First-principles data

optB86b-vdW predicts that CsCl-type AlRu has a near-Fermi-level density of states (DOS, window half-width ≈ 0.2 eV) of 0.799 states/eV per atom, an avg. Fermi velocity v$_F$ of 5.532 10⁵ m/s, a Drude ħω_p (rms average over x, y and z) of 7.779 eV and a ρ$_{0λ}$ averaged over transport directions of 5.576 10⁻¹⁶ Ω m².

GGA-PBE predicts that rock-salt SrS (Fm-3m) (at 6 GPa) has a volume of 25.1 Å^3/atom. Measurements on SrS (Fm-3m) at ambient pressure find a volume of 27.27 Å³/atom (diffraction).

HSE06@PBE gives cubic CdSe (F$\bar{4}$3m, No. 216) (-1.6% axial strain in the [001] direction) a calculated band gap of 1.33 eV. Experimentally, unstrained CdSe (sphalerite, F-43m) has a band gap of 1.7 eV (300 K, direct).

SevenNet-l3i5 (machine-learned potential) predicts that La$_2$SSe$_2$ (P$\bar{3}$m1, No. 164) (remark: doubtful: it relaxed to a cell whose proportions differ from the given one's by over 8%) has a volume of 28.3 Å^3/atom.

GW (G₀W₀@PBE) predicts that ferroselite (FeSe$_2$) has a calculated band gap of 0.69 eV. In the lab, FeSe2 (Pnnm) shows a band gap of 0.9 eV.

GGA-PBEsol predicts that B2 MgAg (Pm-3m) has a calculated density of 6.195 g cm⁻³, an average nearest-neighbour interatomic distance of 2.844 angstrom, a cell parameter a of 3.284 angstrom and an average nearest-neighbor distance at the 8-coordinate Ag site of 2.844 angstrom. When MgAg (Pm-3m) is measured, the density is 6.089 g/cm³ (beta', single crystal, 150 K) and a = 3.32 Å (B2).

r²SCAN gives wurtzite CdTe (P63mc) a volume of 35.3 Å^3/atom. In the lab, CdTe (F-43m) shows a volume of 34.01 Å³/atom (diffraction).

GGA-PBEsol gives AlB2-type YB2 (P6/mmm) (-1% uniaxial strain along [11-20]) a cell parameter a of 3.267 angstrom, a lattice parameter c of 3.832 angstrom, a calculated density of 5.210 g cm⁻³, an average nearest-neighbour interatomic distance of 2.143 angstrom, a minimum first-shell coordination distance d$_{min}$ of B of 1.873 angstrom and a longest B bond length in the first coordination shell of 1.896 angstrom. When unstrained YB2 (AlB2 type, P6/mmm) is measured, a = 3.304, c = 3.846 Å and the density is 5.05 g/cm³ (calculated from the unit cell).

GGA-PBEsol predicts that LaRhSi$_3$ (I4mm, No. 107) has a volume of 17.6 Å^3/atom.

GGA-PBEsol gives InAl3P4 (P-4m2) a softest optical mode frequency at q = 0 (negative if unstable) of 75.96 cm^-1, an isotropic average of the lattice thermal conductivity tensor at 300 K of 27.89 W m-1 K-1, a 300 K lattice thermal conductivity (LTC) transverse to the c axis of 33.40 W m-1 K-1, a κ$_{ph}$ ∥ c at 300 K of 16.87 W m-1 K-1 and a Tr(κ$_L$)/3 at 300 K with zero isotopic mass variance of 27.93 W m-1 K-1.

GGA-PBEsol predicts that cubic AsB (F$\bar{4}$3m, No. 216) has a Hill shear modulus of 128.0 GPa, an E$_{VRH}$ of 294.7 GPa, a C11 of 277.0 GPa, a C12 of 72.86 GPa, a C44 of 148.8 GPa and a maximum zone-centre vibrational frequency of the computational cell of 729.5 cm^-1. As measured, AsB (F-43m) has a shear modulus of 128 GPa (zincblende, single crystal, averaged), a Young's modulus of 388 GPa (cubic, single crystal), a C11 of 291 GPa (single crystal, 295 K, picosecond interferometry), a C12 of 79.5 GPa (zinc blende, single crystal, from C11 and literature bulk modulus) and a C44 of 149 GPa (cubic, single crystal, 298 K).

MACE-MPA-0 (machine-learned potential) gives TiTa2Ru3 (P4/mmm) a C44 of 56.88 GPa, a Hill-averaged Poisson ratio of 0.364, a longitudinal wave velocity of the polycrystalline aggregate of 4.915 km s⁻¹, a speed of sound (shear waves, polycrystal) of 2.270 km s⁻¹ and a Debye temperature derived from elastic moduli of 305.6 K.

PET-OMAD-S (machine-learned potential) gives wurtzite ZnO (P63mc) (-1% biaxial strain in the (0001) plane) a volume of 11.7 Å^3/atom. As measured, unstrained ZnO (P63mc) has a volume of 11.90 Å³/atom (293 K, diffraction).

GGA-PBE gives AlGa2N2P (I-4m2) (remark: doubtful: it includes the strain energy of another functional's geometry) an enthalpy of formation of -0.49 eV per atom.

WC gives antifluorite Na$_2$Te (under biaxial strain of -1.6% in the (001) plane) a calculated band gap of 2.12 eV.

GGA-PBE gives rock-salt HfC (Fm-3m) (at 8 GPa) a near-Fermi-level density of states (DOS, window half-width ≈ 0.2 eV) of 0.141 states/eV per atom.